[optB86b-vdW] tetragonal V₅MoSi₂ (No. 115): calculated band gap = 0.0 eV
[SCAN0] monoclinic CdGa₂Se₂Te₂ (No. 5): calculated band gap = 2.8 eV
[HSE06] monoclinic InNbO₄, at 4 GPa: calculated band gap = 5.0 eV
[r²SCAN] tetragonal CuAlSnS₄ (No. 82): calculated band gap = 1.5 eV
[r²SCAN] awaruite (Ni₃Fe), +2.4% biaxial strain in the (001) plane, other dimensions held: calculated band gap = 0.0 eV
[HSE06] monoclinic Rb₂PdAsP (No. 11), +2.4% biaxial strain in the (001) plane: calculated band gap = 1.7 eV
[r²SCAN] Zn6SeO5 (P31m): calculated band gap = 1.3 eV
[LDA] monoclinic AlB₃Sb₂As₂ (No. 8): calculated band gap = 0.0 eV
[HISS] WC-type ZrTe: calculated band gap = 0.0 eV
[HSE06] orthorhombic SiGe (No. 24): calculated band gap = 1.0 eV; vs measured: Si0.5Ge0.5 (alloy, amorphous): optical gap 1.45 eV (film, hydrogenated a-Si,Ge:H, about 50 at.% Ge, glow discharge, Tauc plot)
[r2SCAN50] half-Heusler NbIrGe (F-43m), -1.5% uniaxial strain along [111]: calculated band gap = 3.6 eV
[HISS] rhombohedral Al₇NAs₆ (No. 146): calculated band gap = 2.3 eV
[HSE06] monoclinic Ba₂SrMgZn₂Se₆ (No. 12): calculated band gap = 2.8 eV
[PBEsol] HfZrMo3Cr (R3m): calculated band gap = 0.0 eV
[LDA] rhombohedral Al4C3 (R-3m), -1.5% uniaxial strain along [1-100]: calculated band gap = 1.1 eV; vs measured: unstrained Al4C3 (R-3m): band gap 2.3 eV (single crystal, optical absorption)
[HSE12s] rhombohedral Ba₆MgZnO₈ (No. 155): calculated band gap = 3.6 eV